First-principles data

PBEsol run on Hf3ScN4 in Pm-3m finished: transverse speed of sound in a polycrystal = 3.938 km/s, elastic Debye temperature = 579.7 K
PET-OMat-S (machine-learned potential) run on PbSb2O6-type CaSb2O6 finished: volume = 14 Å³ per atom [lab value: volume = 13.27 Å³/atom (294 K, diffraction)]
GW (G₀W₀@PBEsol) run on CaMg2Bi2 in #164, P = 4 GPa finished: computed band gap = 1.1 eV
PBE run on Ca3NSb in #221, -3% (111) biaxial strain finished: computed smallest direct gap = 0.229 eV